GdPd2P2 (I4/mmm): calculated and measured properties

### Lattice constant a
| source | value | notes |
|---|---|---|
| PBEsol | 4.058 Å | calculated |
| PBE | 4.124 Å | calculated |
| lab | 4.08 Å | ThCr2Si2-type tetragonal, 300 K, powder XRD |
| lab | 4.081 Å | ThCr2Si2 type, X-ray powder diffraction |

### Lattice constant c
| source | value | notes |
|---|---|---|
| PBE | 9.929 Å | calculated |
| PBEsol | 9.834 Å | calculated |
| lab | 9.858 Å | ThCr2Si2 type, X-ray powder diffraction |
| lab | 9.86 Å | ThCr2Si2-type tetragonal, 300 K, powder XRD |